Computed values

With rVV10, we obtain for the titanium manganese telluride TiMnTe4 [P-3m1] (at 2 GPa) a calculated band gap of 0.00 eV.

Experimentally, HfB2 (P6/mmm) has a formation enthalpy of -80 kcal/mol, or -1.16 eV/atom (298 K). Calculations on AlB2-type hafnium diboride with DFT (r2SCAN) yield a formation energy of -1.07 eV per atom.

With DFT (r2SCAN), we obtain for AlBN2 [Pmn21] (at 4 GPa) a lattice constant a of 2.814 Å, a lattice constant b of 5.002 Å, a lattice constant c of 4.489 Å, a density of 3.459 g/cm³, a mean distance to the nearest neighbour of 1.630 Å and a shortest distance from N to its first shell of neighbours of 1.542 Å.

With DFT (LDA), we obtain for the platinum silver antimonide Pt6AgSb [Fm-3m] a density of states within about 0.2 eV of the Fermi level of 0.734 states/eV per atom.

With PET-OMat-S (machine-learned potential), we obtain for the barium hafnium oxide Ba3Hf2O7 [I4/mmm] (+1.5% biaxial strain in the (100) plane) a volume of 16.5 Å³ per atom.

With MACE-MPA-0 (machine-learned potential), we obtain for intermetallic FePt4 [I4/m] a lowest optical phonon at the zone centre (negative if imaginary) of 86.49 cm⁻¹.

Calculations on intermetallic MgAl5 [P-62m] with hybrid DFT (HSE06) (remark: doubtful: it includes the strain energy of another functional's geometry) yield a formation energy of 0.06 eV per atom.

Calculations on intermetallic CaZn3Al [I4mm] (at 2 GPa) with hybrid DFT (HSE06) yield a calculated band gap of 0.00 eV.

Calculations on Nb2N [P42/mnm] with DFT (LDA) yield a volume of 13.2 Å³ per atom.

With Stillinger-Weber (force field), we obtain for HgZnS2 [P3m1] an elastic constant C44 of 22.94 GPa, a Poisson's ratio (Hill average) of 0.354, a longitudinal speed of sound in a polycrystal of 4.499 km/s, a transverse speed of sound in a polycrystal of 2.139 km/s and an elastic Debye temperature of 254.5 K.

With EAM (force field), we obtain for intermetallic TaCu3 [Pm-3m] (remark: without LO-TO splitting) a highest zone-center phonon frequency of 273 cm⁻¹.

Calculations on TbRu2B2 [I4/mmm] (-1% uniaxial strain along [110]) with PBEsol+SOC yield a calculated band gap of 0.00 eV.

Calculations on ordered Zr0.25Ti0.75Ag [P4mm] with DFT (r2SCAN) yield a density of 7.824 g/cm³, a mean distance to the nearest neighbour of 2.812 Å, a lattice constant a of 4.686 Å, a lattice constant c of 6.441 Å and a mean distance from the Ag site to its 14 nearest neighbours of 3.022 Å.

Calculations on TlGeI3 [R-3] with DFT (r2SCAN) yield a calculated band gap of 2.79 eV.

Calculations on intermetallic TaTi3 [I4/mmm] with rSCAN yield a volume of 17.5 Å³ per atom.

With DFT (r2SCAN), we obtain for the yttrium titanium germanide YTi2Ge2 [I4/mmm] a density of 5.708 g/cm³, a mean distance to the nearest neighbour of 2.688 Å, a lattice constant a of 4.053 Å, a lattice constant c of 11.69 Å and a mean distance from the Ti site to its 8 nearest neighbours of 2.740 Å.

With PET-MAD-S 1.6 (machine-learned potential), we obtain for Ge5C [P21] (+3% uniaxial strain along [010]) a volume of 17.4 Å³ per atom.

With DFT (PBEsol), we obtain for YScAlN3 [P3m1] (remark: without LO-TO splitting) a highest zone-center phonon frequency of 660 cm⁻¹.

With DFT (PBEsol), we obtain for Sb2O2S [C2/c] a formation energy of -0.88 eV per atom.

In the lab, ScNbO4 (P2/c) shows a band gap of 4.8 eV (monoclinic wolframite-type, powder, UV-vis diffuse reflectance). Calculations on wolframite-type scandium orthoniobate [P2/c] with hybrid DFT (HSE06) yield a calculated smallest direct gap of 5.227 eV.

Calculations on the hafnium zirconium carbide HfZr2C3 [P3m1] with hybrid DFT (HSE06) yield a density of 6.787 g/cm³, a mean distance to the nearest neighbour of 2.187 Å, a lattice constant a of 3.577 Å, a lattice constant c of 8.764 Å and a mean distance from the Zr site to its 4 nearest neighbours of 2.194 Å.

With DFT (r2SCAN), we obtain for intermetallic Mg2Lu2Zr [I4/mmm] a volume of 25.2 Å³ per atom.

Calculations on Pb3Sn3SeS5 [Cm] (-0.75% biaxial strain in the (100) plane) with hybrid DFT (HSE06) yield a calculated band gap of 0.91 eV.

With r2SCAN+D3(BJ)-ATM+SOC, we obtain for GeTiO4 [Cc] (+2% biaxial strain in the (100) plane) (remark: doubtful: the cells may differ in a second way, such as a distortion that only some of them made, so their differences needn't come from the stated change) an energy relative to the unstrained cell of 0.647 meV/atom and a mean in-plane stress, positive in tension of 0.189 GPa.